Calculated properties

formula & symmetry & system & method & remark & result & lab value \\
\hline
Y₃Sc₂GaN₆ & P4/mmm & - & optB88-vdW & - & mean atomic volume 13.0 Å³ per atom & - \\
Li₃YP₂ & P-3m1 & - & mBEEF & - & mean atomic volume 15.8 Å³ per atom & - \\
Mg₂GeO₄ & Imma & [001] axis strained uniaxially by +1% & r2SCAN+D3(BJ) & - & mean atomic volume 10.2 Å³ per atom & unstrained Mg2GeO4 (Fd-3m): volume 10.01 Å³/atom (diffraction) \\
Ba₂CaB₂Se₆ & C2/m & - & HISS & - & mean atomic volume 27.6 Å³ per atom & - \\
Ba₂MgSe₃ & Immm & - & GGA-PBEsol & - & harmonic mean of the directional hole effective masses 0.464 m₀; GH 20.07 GPa; E_Hill 52.16 GPa; median optical transition energy E_med 5.230 eV; Hill-averaged Poisson ratio 0.299 & - \\
Cs2TaOF5 & I4mm & - & GGA-PBEsol & - & GH 4.92 GPa; E_Hill 13.19 GPa; elastic stiffness coefficient c11 20.74 GPa; elastic stiffness coefficient c12 11.94 GPa; elastic stiffness coefficient c13 10.01 GPa & - \\
Mg3BAsO3 & P63/mmc & - & r²SCAN & - & mass density 3.187 g/cm³; mean nearest-neighbor separation 1.823 Å; cell length a 4.831 Å; unit cell dimension c 10.66 Å; mean distance between the Mg site and its first-shell neighbors 2.232 Å & - \\
TlCdFBr₂ & P2₁/m & under biaxial strain of +1% in the (001) plane & TASK & - & calculated band gap 4.87 eV & - \\
CaSiP₂O₈ & C2/m & - & GGA-PBEsol & - & mean atomic volume 11.0 Å³ per atom & - \\
Ga₄S₄TeSe & Imm2 & - & LDA & - & enthalpy of formation -0.68 eV/atom & - \\
HfPt₃S₈ & P-3m1 & under biaxial strain of -3% in the (0001) plane & r2SCAN+D3(BJ) & - & cell length a 3.459 Å; unit cell dimension c 22.18 Å; mass density 7.371 g/cm³; mean nearest-neighbor separation 2.403 Å; minimum first-shell distance around Pt 2.368 Å; distance from platinum to the furthest atom in its first coordination sphere 2.371 Å & - \\
Sb₂STeSe & P2/m & - & vdW-DF2 & - & GH 14.62 GPa; E_Hill 36.88 GPa; maximum zone-centre vibrational frequency of the computational cell 186.0 cm⁻¹; alloy formation enthalpy from the R-3m parent compounds Sb₂STe₂ and Sb₂SSe₂ 1.799 meV/atom; Hill-averaged Poisson ratio 0.261 & - \\
Hf₃TaPd₂ & P4mm & - & HSE06 & - & calculated band gap 0.00 eV & - \\
MgNiCuZn & F-43m & at p = 7.5 GPa & HSE06 & without LO-TO splitting & highest phonon wavenumber at q = 0 (without LO–TO splitting) 326 cm⁻¹ & - \\
chalcopyrite CdSnAs₂ & - & [110] axis strained uniaxially by +1% & PET-OMAD-S+D3(BJ) (machine-learned potential) & without LO-TO splitting & highest phonon wavenumber at q = 0 (without LO–TO splitting) 232 cm⁻¹ & - \\
HfV₂InC & P4/mmm & - & vdW-DF2 & - & mean atomic volume 16.0 Å³ per atom & - \\
Sr₂AlNbO₆ & I4/m & - & BEEF-vdW & doubtful & mean atomic volume 12.2 Å³ per atom & - \\
Hf₂TaZr₃N₆ & R32 & - & GGA-PBEsol & - & mean atomic volume 11.4 Å³ per atom & - \\
ordered GeS₁.₂₅Se₀.₇₅ & Pm & - & rVV10 & - & DOS within ~0.4 eV of EF 0.239 states/eV per atom; GH 19.40 GPa; E_Hill 49.97 GPa; Hill-averaged Poisson ratio 0.288 & - \\
Mg₅In & P-62m & - & r²SCAN & - & enthalpy of formation -0.05 eV/atom & - \\
VPt & Pm-3m & - & PET-OMat-S (machine-learned potential) & without LO-TO splitting & highest phonon wavenumber at q = 0 (without LO–TO splitting) 119 cm⁻¹ & - \\
Ag₂Zn & I4/mmm & under biaxial strain of +2.4% in the (100) plane & r²SCAN & - & ε⊥ (normal to the (100) plane) -3.631 % & - \\
Cs₂ZnSiTe₄ & I-42m & - & PET-OMat-S (machine-learned potential) & - & enthalpy of formation -0.62 eV/atom & - \\
GaAlPAs & R3m & - & HSE06 & - & wavenumber of the lowest-lying optical phonon at the Brillouin zone centre (negative if imaginary) 81.96 cm⁻¹ & - \\